{"formula": "(110) Au2MnMg surface", "sg": "No. 123", "case": "4.5 Å film", "xc": "r²SCAN", "remark": "doubtful", "density of electronic states g(E) within roughly 0.2 eV on either side of the Fermi level [states/eV per atom]": 0.485, "degree of spin polarisation around E_F [%]": -23.92}
{"formula": "(100) In3Zn2 surface", "sg": "No. 127", "case": "10.8 Å film", "xc": "vdW-DF3-opt2", "remark": "doubtful", "density of electronic states g(E) within roughly 0.2 eV on either side of the Fermi level [states/eV per atom]": 0.483}
{"formula": "(110) Pd5Fe3 surface", "sg": "No. 123", "case": "9.6 Å film", "xc": "HSE", "density of electronic states g(E) within roughly 0.2 eV on either side of the Fermi level [states/eV per atom]": 0.268, "degree of spin polarisation around E_F [%]": -37.71, "highest spin moment of any atom [μB]": 3.575}
{"formula": "Al2Rh2Ca", "sg": "No. 127", "xc": "WC", "density of electronic states g(E) within roughly 0.2 eV on either side of the Fermi level [states/eV per atom]": 0.308}
{"formula": "(100) Ga4Y surface", "sg": "No. 74", "case": "6.6 Å film", "xc": "HSE", "remark": "doubtful", "density of electronic states g(E) within roughly 0.2 eV on either side of the Fermi level [states/eV per atom]": 0.251}
{"formula": "V5Sn", "sg": "Cmmm", "case": "(100) surface, 4.3 Å film", "xc": "r²SCAN", "density of electronic states g(E) within roughly 0.2 eV on either side of the Fermi level [states/eV per atom]": 1.086}
{"formula": "Al8Ru", "case": "slab model of the (100) surface, about 13 Å thick ({110} on the underlying cubic axes), with Co for the outermost Al", "xc": "HISS", "density of electronic states g(E) within roughly 0.2 eV on either side of the Fermi level [states/eV per atom]": 0.337, "degree of spin polarisation around E_F [%]": 6.76, "highest spin moment of any atom [μB]": 2.024}
{"formula": "(110) Pt2YBa surface", "sg": "No. 123", "case": "5.0 Å film", "xc": "GGA-PBEsol", "remark": "doubtful", "density of electronic states g(E) within roughly 0.2 eV on either side of the Fermi level [states/eV per atom]": 0.479}
{"formula": "(001) RhTi3 surface", "sg": "No. 63", "case": "4.4 Å film", "xc": "HSE", "density of electronic states g(E) within roughly 0.2 eV on either side of the Fermi level [states/eV per atom]": 0.863}
{"formula": "(110) GaAuZr surface", "sg": "No. 62", "case": "6.9 Å film", "xc": "HSE", "density of electronic states g(E) within roughly 0.2 eV on either side of the Fermi level [states/eV per atom]": 0.447}
{"formula": "MgNi2In", "sg": "P63/mmc", "case": "(10-10) surface, 3.7 Å film", "xc": "LDA", "density of electronic states g(E) within roughly 0.2 eV on either side of the Fermi level [states/eV per atom]": 0.863}
{"formula": "(100) Sn2IrRhCa surface", "sg": "No. 129", "case": "4.4 Å film", "xc": "LDA", "remark": "doubtful", "density of electronic states g(E) within roughly 0.2 eV on either side of the Fermi level [states/eV per atom]": 0.682}
{"formula": "(10-10) Ga3In2NiY3 surface", "sg": "No. 189", "case": "12.3 Å film", "xc": "GGA-PBEsol", "density of electronic states g(E) within roughly 0.2 eV on either side of the Fermi level [states/eV per atom]": 0.574}
{"formula": "(101) Ga6Sr surface", "sg": "No. 125", "case": "7.2 Å film", "xc": "GGA-PBEsol", "remark": "doubtful", "density of electronic states g(E) within roughly 0.2 eV on either side of the Fermi level [states/eV per atom]": 0.450}
{"formula": "(100) V5TaC4 surface", "sg": "No. 12", "case": "12.3 Å film", "xc": "GGA-PBEsol", "density of electronic states g(E) within roughly 0.2 eV on either side of the Fermi level [states/eV per atom]": 0.842}
{"formula": "ruthenium monosulfide", "sg": "No. 129", "case": "two-dimensional structure, 2 layers", "xc": "optB88-vdW", "density of electronic states g(E) within roughly 0.2 eV on either side of the Fermi level [states/eV per atom]": 0.295}
{"formula": "WSeTe", "sg": "No. 12", "case": "two-dimensional structure, 4 layers", "xc": "HLE17", "density of electronic states g(E) within roughly 0.2 eV on either side of the Fermi level [states/eV per atom]": 0.264}
{"formula": "(110) AlV3 surface", "sg": "No. 123", "case": "10.8 Å film", "xc": "LDA", "density of electronic states g(E) within roughly 0.2 eV on either side of the Fermi level [states/eV per atom]": 0.986}
{"formula": "(001) Rh2MgSi surface", "sg": "No. 63", "case": "14.0 Å film", "xc": "WC", "density of electronic states g(E) within roughly 0.2 eV on either side of the Fermi level [states/eV per atom]": 0.498}
{"formula": "(10-11) Y3Se2 surface", "sg": "No. 167", "case": "11.3 Å film", "xc": "rMS-RPBEl", "density of electronic states g(E) within roughly 0.2 eV on either side of the Fermi level [states/eV per atom]": 0.814}
{"formula": "PdZr6Se2", "case": "slab model of the (10-10) surface, about 13 Å thick (on the ordered crystal's own axes), with Sn for the outermost Zr", "xc": "GGA-PBEsol", "density of electronic states g(E) within roughly 0.2 eV on either side of the Fermi level [states/eV per atom]": 0.604}
{"formula": "(100) PtIr surface", "sg": "No. 129", "case": "9.6 Å film", "xc": "HISS+SOC", "density of electronic states g(E) within roughly 0.2 eV on either side of the Fermi level [states/eV per atom]": 0.742}
{"formula": "Ta7Cr6", "case": "(10-11) film, about 8 Å thick", "xc": "MS1", "density of electronic states g(E) within roughly 0.2 eV on either side of the Fermi level [states/eV per atom]": 1.074}
{"formula": "U2Pd2In", "sg": "P4/mbm", "measured": "ordered moment 1.4 μB (for U)", "xc": "GGA-PBEsol", "density of electronic states g(E) within roughly 0.2 eV on either side of the Fermi level [states/eV per atom]": 2.807, "degree of spin polarisation around E_F [%]": 69.42, "highest spin moment of any atom [μB]": 1.971}